First-principles data

KZn4(BO3)3 (space group P2/c) | HSEsol | calculated smallest valence-to-conduction band separation at the same k-point: 4.76 eV
Sb2O5 (space group C2/c) | r2SCAN | calculated smallest valence-to-conduction band separation at the same k-point: 1.40 eV
antifluorite K2O | HSE06+D3 | calculated smallest valence-to-conduction band separation at the same k-point: 4.01 eV
BaZnOS (space group Cmcm), r2SCAN-optimized structure | LC-ωPBE | calculated smallest valence-to-conduction band separation at the same k-point: 8.81 eV
CsVO3 (space group Pbcm), r2SCAN-optimized structure | B3LYP (remark: it relaxed far from the starting structure) | calculated smallest valence-to-conduction band separation at the same k-point: 5.01 eV
cubic ZrW2O8 (space group P213) | HSEsol | calculated smallest valence-to-conduction band separation at the same k-point: 5.31 eV [expt.: band gap 4.0 eV (powder)]
Sr(OH)2 (space group Pnma) | PBE0 | calculated smallest valence-to-conduction band separation at the same k-point: 6.75 eV
alpha-Fe2O3 (space group R-3c) | r²SCAN+D3 | calculated smallest valence-to-conduction band separation at the same k-point: 1.52 eV [expt.: smallest direct gap 2.58 eV (corundum, photoelectrochemical spectral response)]
RbBO2 (space group R-3c) | B3LYP | calculated smallest valence-to-conduction band separation at the same k-point: 5.74 eV
CrP4 (space group C2/c) | r²SCAN0 | calculated smallest valence-to-conduction band separation at the same k-point: 2.12 eV
alpha-SnO (space group P4/nmm) | HSEsol | calculated smallest valence-to-conduction band separation at the same k-point: 2.61 eV [expt.: smallest direct gap 2.27 eV]
YCd4O(BO3)3 (space group Cm) | RPBE | calculated smallest valence-to-conduction band separation at the same k-point: 2.07 eV
In6S7 (space group P21/m) | rev-vdW-DF2 | calculated smallest valence-to-conduction band separation at the same k-point: 0.13 eV [expt.: band gap 0.64 eV (single crystal, electrical conductivity and Hall coefficient against temperature)]
NaLuS2 (space group R-3m) | r²SCAN0 | calculated smallest valence-to-conduction band separation at the same k-point: 5.34 eV
NaBa2Cu3S5 (space group C2/m) | r²SCAN0 | calculated smallest valence-to-conduction band separation at the same k-point: 3.04 eV
RbY(TeO3)2 (space group Pnma) | HSE06 | calculated smallest valence-to-conduction band separation at the same k-point: 4.47 eV